Calculated properties

We ran r2SCAN+rVV10 on MoSnSe4 in #8 and found that its formation enthalpy is -0.30 eV/atom. We ran r²SCAN on Fe3Ir in P63/mmc and found that its N(E) within ~0.2 eV of EF is 1.191 states/eV per atom. We ran HSE06 on TiBi2SrO6 in #146 (at 12 GPa) and found that its computed Eg^dir is 3.955 eV and its hole eff. mass (directional harmonic avg.) is 2.340 m₀. When ZnHg3STe3 in #160 is calculated with LDA, the second-order elastic constant C44 is 11.93 GPa, the Poisson's ratio (Hill) is 0.361, the longitudinal wave speed cL in a polycrystal is 3.088 km/s, the isotropic aggregate VS is 1.440 km/s and the θD^el is 155.9 K. When Ga3S4 in #12 is calculated with PBEsol, the min. optical phonon freq. at Γ (imag. as negative) is 60.71 cm-1. We ran PET-OMAD-S (machine-learned potential) on Ba2Na3Se2Te2 in I4/mmm and found that its formation enthalpy is -1.08 eV/atom. When RhBiF6 in #148 is calculated with TPSSh, the computed Eg^dir is 3.179 eV. When IrSc2Mg in #123 (-0.5% biaxial strain in the (110) plane) is calculated with OFR2, the N(E) within ~0.2 eV of EF is 0.582 states/eV per atom, the average Fermi velocity is 3.937 10⁵ m/s, the strain energy Es is 0.114 meV/atom and the mean in-plane stress σ∥ (positive = tensile) is -0.493 GPa. When Al8GaInAs4P6 in #6 is calculated with r²SCAN, the hole eff. mass (directional harmonic avg.) is 0.311 m₀ and the optical transition energy (median) is 5.008 eV. When C4F12O5Sb2 in C2/c (at 1 GPa) is calculated with rVV10 (remark: without LO-TO splitting), the highest Γ-point phonon frequency is 1577 cm-1. We ran HSE06 on Pb3Si3C8 in #160 (on the lattice of Ge3Si3C8) and found that its computed band gap is 0.00 eV. We ran RPA@r2SCAN on NiV2Ta3 in #65 and found that its formation enthalpy is -0.01 eV/atom. When C3H6N8 in #2 is calculated with PET-OMAD-S+D3(BJ) (machine-learned potential) (remark: without LO-TO splitting), the highest Γ-point phonon frequency is 3369 cm-1. When Ga8As7Sb in #121 is calculated with PET-OMat-S (machine-learned potential), the formation enthalpy is -0.30 eV/atom. As measured, unstrained Bi2Te1.5S1.5 (alloy, R-3m) has a band gap of 0.2 eV (ARPES at 10-80 K). We ran LDA on Bi4S3Te3 in Cm (-1.5% biaxial strain in the (0001) plane) and found that its computed band gap is 0.41 eV. When Be2CdMgSe4 in #156 is calculated with r²SCAN, the hole eff. mass (directional harmonic avg.) is 0.473 m₀, the Voigt–Reuss–Hill shear modulus is 22.84 GPa, the E_VRH is 60.84 GPa, the second-order elastic constant C11 is 88.77 GPa and the second-order elastic constant C12 is 40.29 GPa. When MoNi5 in P-62m is calculated with PBEsol, the mean atomic volume is 11.1 Å^3/atom. We ran r2SCAN+rVV10 on Zr2Sn2S7Se in #156 and found that its mean atomic volume is 23.2 Å^3/atom. In experiments on unstrained YCo5 (P6/mmm), the volume is 14.02 Å³/atom (diffraction). We ran PBEsol on YCo5 in P6/mmm (+1% uniaxial strain along [11-20]) and found that its mean atomic volume is 13.1 Å^3/atom. When KCsGe2H6 in #6 is calculated with HSE06, the average nearest-neighbor distance at the 9-coordinate Cs site is 3.137 Å. When K6H2ClF3 in #8 is calculated with SevenNet-0 (machine-learned potential), the formation enthalpy is -1.73 eV/atom. We ran MACE-MPA-0 (machine-learned potential) on InCu2 in #12 and found that its mean atomic volume is 15.7 Å^3/atom. We ran HSE06 on GaBN2 in P-4m2 (+2% uniaxial strain along [110], other dimensions held) (remark: doubtful: the result may have an error that comes from the set-up or the analysis) and found that its hole eff. mass (directional harmonic avg.) is 0.550 m₀. When HfMn2As2 in I4/mmm (-0.5% biaxial strain in the (110) plane) is calculated with r²SCAN, the mean atomic volume is 14.7 Å^3/atom. We ran vdW-DF-C09 on Al9NiRu2Mo4 in #99 (on the lattice of Ti4Ru2NiAl9) and found that its N(E) within ~0.4 eV of EF is 0.911 states/eV per atom. We ran PBEsol on ZrTaHf6 in Amm2 (remark: without LO-TO splitting) and found that its highest Γ-point phonon frequency is 175 cm-1. When Al3Rh2Fe in #123 is calculated with MACE-MPA-0 (machine-learned potential) (remark: without LO-TO splitting), the highest Γ-point phonon frequency is 351 cm-1. We ran TM on Ni2TiLaGe2 in #164 and found that its N(E) within ~0.2 eV of EF is 0.642 states/eV per atom. We ran PBEsol on LaTeF in P4/nmm (on the lattice of SmTeF) (remark: doubtful: the gap is so narrow that the bands may be crossed or inverted) and found that its computed band gap is 0.08 eV. When PNO2F6 in C2/m (-2% biaxial strain in the (001) plane) is calculated with r2SCAN+D3(BJ), the strain energy Es is 2.427 meV/atom and the mean in-plane stress σ∥ (positive = tensile) is -0.936 GPa. When CdI2-type NiO2 (-1.6% uniaxial strain along [1-100]) is calculated with r2SCAN+D3(BJ) (remark: doubtful: two programs disagree under rVV10), the computed Eg^dir is 1.527 eV. When Y2Zn2Pb in P4/mbm is calculated with HSE06, the formation enthalpy is -0.51 eV/atom.